Computed values

Crystal; Space group; Case; Functional; Remark; Result; measured
C40 VSi₂; P6₂22; -; r²SCAN; -; "density of states within about 0.2 eV of the Fermi level 0.542 states/eV per atom; shear modulus (Hill average) 162.8 GPa; Young's modulus (Hill average) 379.5 GPa; elastic constant C11 400.1 GPa; elastic constant C12 56.76 GPa; elastic constant C13 79.35 GPa"; shear modulus 147.9 GPa (single crystal, Hill average of measured single-crystal elastic constants), Young's modulus 342.6 GPa (single crystal, Hill average of measured single-crystal elastic constants), C11 357.8 GPa (experimental value quoted from Chu et al. 1996), C12 50.6 GPa (experimental value quoted from Chu et al. 1996), C13 68.1 GPa (experimental value quoted from Chu et al. 1996)
cubic BaSnO3; Pm-3m; -; rigid-ion Morse (force field); -; bulk modulus 154 GPa; bulk modulus 178 GPa (cubic perovskite, powder, high-pressure x-ray diffraction)
NiMn; R3̄m; -; GGA-PBE; doubtful; magnetic moment 0.36 μB per atom; -
MoSSe; -; 2D form, in-plane strain: +1%, biaxial; GLLB-SC; -; computed smallest direct gap 1.976 eV; -
YAgZnP₂; P3m1; -; PET-MAD-S 1.6 (machine-learned potential); without LO-TO splitting; highest zone-center phonon 306 cm⁻¹; -
MgZnSSe; P3m1; -; GGA-PBEsol; -; formation energy -0.97 eV per atom; -
HfSi₃O₈; Fmm2; -; GGA-PBE; -; electron effective mass 0.99 electron masses; -
GaB₂Sb₃; Cc; -; HSE06@PBE; -; computed band gap 0.87 eV; -
B2 RhAl; Pm3̄m; -; r²SCAN; -; volume 13.2 Å³ per atom; -
NbWS3Te; P3m1; -; PBE+D3(BJ); -; "lattice constant a 3.312 Å; lattice constant c 12.26 Å; density 7.139 g/cm³; mean distance to the nearest neighbour 2.490 Å; shortest distance from Te to its first shell of neighbours 2.722 Å; longest distance from Te to its first shell of neighbours 2.722 Å"; -
MgO; Fm3̄m; uniaxially strained by -1.6% along [111]; PBE+D3(BJ); -; "energy relative to the unstrained cell 2.619 meV/atom; uniaxial stress, positive in tension -5.599 GPa"; -
In₃NPAs; P3m1; uniaxially strained by -1.5% along [0001]; GGA-PBE; -; volume 23.6 Å³ per atom; -
rutile-type ZrO₂; P4₂/mnm; -; GW (G₀W₀@PBE); -; computed smallest direct gap 5.098 eV; ZrO2 (monoclinic, P21/c): smallest direct gap 5.3 eV (electron energy loss spectroscopy)
Ge₂Si₃C₃Sn₂; P3m1; -; WC; -; density of states within about 0.2 eV of the Fermi level 0.167 states/eV per atom; -
WS₃; P4/nmm; -; r²SCAN; doubtful: it relaxed to a cell whose proportions differ from the given one's by over 8%; lowest optical phonon at the zone centre (negative if imaginary) -114.6 cm⁻¹; -
LaYAl₂O₆; Fm3̄m; -; SevenNet-l3i5 (machine-learned potential); -; lowest optical phonon at the zone centre (negative if imaginary) -218.2 cm⁻¹; -
Mn₃Co₂Ni₇; P2/m; -; r²SCAN; doubtful: it includes the strain energy of another functional's geometry; formation energy -0.12 eV per atom; -
Al3NAsSb; P3m1; on the lattice of Ga3NAsSb; GGA-PBEsol; doubtful: the result may have an error that comes from the set-up or the analysis; mean distance from the Al site to its first shell of neighbours 2.384 Å; -
PbSiAs₂; R3m; -; PBE+D3(BJ); -; volume 28.3 Å³ per atom; -
Nb; Im-3m; at 4 GPa; GGA-PBE; -; "density of states within about 0.2 eV of the Fermi level 1.433 states/eV per atom; mean Fermi velocity 5.890 10⁵ m/s"; -
Ni₃AuInBi; P3m1; -; GGA-PBEsol; -; "density of states within about 0.2 eV of the Fermi level 0.434 states/eV per atom; Drude plasma energy (mean over directions) 4.565 eV; Drude plasma energy (in the basal plane) 5.020 eV; Drude plasma energy (along c) 3.482 eV; resistivity times mean free path, ρλ (mean over directions) 13.40 10⁻¹⁶ Ω m²; resistivity times mean free path, ρλ (in the basal plane) 11.30 10⁻¹⁶ Ω m²"; -
AuCuHgI₄; P222; -; GGA-PBE; -; electron effective mass 0.15 electron masses; -
Y₂Ti₂O₃S₃; P4̄m2; external pressure of 5 GPa; GGA-PBEsol; -; volume 15.8 Å³ per atom; -
Pb₂AsF; Pmn2₁; in the Sn₂AsF lattice; rev-vdW-DF2; -; "mean distance to the nearest neighbour 2.574 Å; mean distance from the Pb site to its first shell of neighbours 2.613 Å"; -
AgThCuS₃; Cmcm; -; r²SCAN; -; computed band gap 2.05 eV; -
FeHf₂NbO₈; Cmm2; -; PET-OMat-S (machine-learned potential); -; lowest optical phonon at the zone centre (negative if imaginary) 65.63 cm⁻¹; -
Fe₂HfSi₂; Pbcm; -4.5% biaxial strain in (100), no Poisson relaxation; GGA-PBE; -; "density of states within about 0.4 eV of the Fermi level 0.600 states/eV per atom; spin polarisation near the Fermi level -6.62 %; largest spin moment on one atom 0.955 μB; mean in-plane stress, positive in tension -27.40 GPa"; -
MgCd2ZnO4; Cm; -; GGA-PBEsol; -; mean distance from the O site to its 4 nearest neighbours 2.092 Å; -
Sn₃GeO₈; Immm; -; GGA-PBE; -; computed band gap 0.97 eV; -
stannite Cu₂ZnSiS₄; I4̄2m; -; PBEsol0; -; computed smallest direct gap 3.353 eV; Cu2ZnSiS4 (wurtz-stannite, Pmn21): smallest direct gap 3.48 eV (single crystal, E parallel to c, extrapolated to 0 K, piezoreflectance)
PbTiCSn; P3m1; external pressure of 2 GPa; rev-vdW-DF2; -; "lattice constant a 3.398 Å; lattice constant c 24.96 Å; density 7.699 g/cm³; mean distance to the nearest neighbour 2.344 Å; shortest distance from Pb to its first shell of neighbours 2.827 Å; longest distance from Pb to its first shell of neighbours 3.577 Å"; -
TaNbS₈; P422; -; r²SCAN; -; volume 18.9 Å³ per atom; -